Within PBEsol, Na₂MnNiO₄ (space group I-4m2) ((100) plane strained biaxially by -1.6%) is found to have a net spin moment of 0.41 μ_B/atom.
Co₂Pd (space group P-3m1) (-3% biaxial (0001) strain at constant perpendicular cell length) was studied in LDA (VWN), where its net spin moment equals 1.19 μ_B/atom.
Rb3MnF6 (space group I4/mmm) was studied in RPBE, where its net spin moment equals 0.40 μ_B/atom.
RuFeAl₂ (space group P4/mmm) was studied in LDA (remark: doubtful), where its net spin moment equals 0.20 μ_B/atom.
AgFeGa₄Se₈ (space group C2) ([010]–[100] shear strain: +4.5%) was studied in PBE, where its net spin moment equals 0.29 μ_B/atom.
Within PBE, NiNbO4 (space group Immm) (on the lattice of FeNbO4) is found to have a net spin moment of 0.01 μ_B/atom.
Mg₂Mn₃AlSe₈ (space group R-3m) was studied in vdW-DF-cx, where its net spin moment equals 0.85 μ_B/atom.
Within LDA (VWN), Fe2Pt3Ni3 (space group P4mm) (+2% biaxial strain in the (001) plane) is found to have a net spin moment of 1.10 μ_B/atom.
isoferroplatinum (Pt₃Fe) was studied in r2SCAN (remark: not the ground state), where its net spin moment equals 1.18 μ_B/atom. When Fe0.25Pt0.75 (alloy, Fm-3m) is measured, the saturation moment per atom is 0.94 μB (4.2 K, magnetization).
CsCl-type TiCu was studied in LDA, where its net spin moment equals 0.21 μ_B/atom.
Within PBE, TiMoPt3Co3 (space group P-4m2) is found to have a net spin moment of 0.17 μ_B/atom.
Ca₂TiCoO₆ (space group P4/mmm) was studied in PBEsol, where its net spin moment equals 0.15 μ_B/atom.